GGA-PBE run on double perovskite barium ferromolybdate, Ta_Mo, site fraction 1/4 finished: unit cell dimension a = 8.156 angstrom, average distance from the dopant site to its 6 nearest neighbors = 2.013 angstrom, lattice volume change on a per-atom basis = 0.601 %
GGA-PBE run on Al₄CoNi (I422, No. 97) finished: unit cell dimension a = 5.782 angstrom, length of lattice vector c = 5.075 angstrom, calculated density = 4.416 g/cc, ⟨dNN⟩ = 2.463 angstrom, average distance from Ni to its 10 nearest neighbors = 2.478 angstrom
GGA-PBEsol run on Pb₂BiLiO₆ (R3, No. 146) finished: unit cell dimension a = 5.761 angstrom, length of lattice vector c = 14.58 angstrom
GGA-PBE run on Ag₃Mg (Cmmm, No. 65), In_Mg, site fraction 1/8 finished: unit cell dimension a = 5.909 angstrom, lattice parameter b = 8.114 angstrom, length of lattice vector c = 3.042 angstrom, average distance from the dopant site to its 12 nearest neighbors = 2.985 angstrom, lattice volume change on a per-atom basis = 0.567 %
GGA-PBEsol run on Ba2CaWO6 (I4/m) finished: unit cell dimension a = 5.880 angstrom, length of lattice vector c = 8.413 angstrom [measured: a = 5.93, c = 8.397 Å (diffraction)]
GGA-PBE run on AlGaAs₂ (R3m, No. 160), Mg_Al (site 2 of 2), site fraction 1/8 finished: unit cell dimension a = 4.074 angstrom, length of lattice vector c = 40.08 angstrom, average distance from the dopant site to its 4 nearest neighbors = 2.572 angstrom, lattice volume change on a per-atom basis = 0.897 %
GGA-PBEsol run on Zn₃CdO₄ (P3m1, No. 156) finished: unit cell dimension a = 3.291 angstrom, length of lattice vector c = 10.87 angstrom, calculated density = 6.069 g/cc, ⟨dNN⟩ = 1.983 angstrom, minimum distance between any two atoms = 1.940 angstrom
GGA-PBEsol run on Al₄GaP₅ (Cm, No. 8), As_P (site 3 of 5), site fraction 1/15 finished: unit cell dimension a = 6.711 angstrom, lattice parameter b = 3.875 angstrom, length of lattice vector c = 15.96 angstrom, average distance from the dopant site to its 4 nearest neighbors = 2.432 angstrom, lattice volume change on a per-atom basis = 0.760 %
GGA-PBE run on SnPbMg₂Li₄ (R3̄m, No. 166) finished: unit cell dimension a = 4.769 angstrom, length of lattice vector c = 23.38 angstrom
r2SCAN meta-GGA run on Sn2Si5 (R3m), Sb substituting for Sn (site 1 of 4), 1 in 12 finished: unit cell dimension a = 4.080 angstrom, length of lattice vector c = 69.98 angstrom, average distance from the dopant site to its 4 nearest neighbors = 2.591 angstrom, lattice volume change on a per-atom basis = -0.186 %
GGA-PBE run on In (Fm-3m) finished: unit cell dimension a = 4.789 angstrom, calculated density = 6.944 g/cc, ⟨dNN⟩ = 3.386 angstrom, minimum distance between any two atoms = 3.386 angstrom [measured: In (face-centred tetragonal, I4/mmm): density = 7.3 g/cm³ (293.2 K)]
GGA-PBEsol run on Pb₂Ca₆NSe (Fm3̄m, No. 225), P_Se, site fraction 1/4 finished: unit cell dimension a = 10.26 angstrom, average distance from the dopant site to its 6 nearest neighbors = 2.697 angstrom, lattice volume change on a per-atom basis = -0.159 %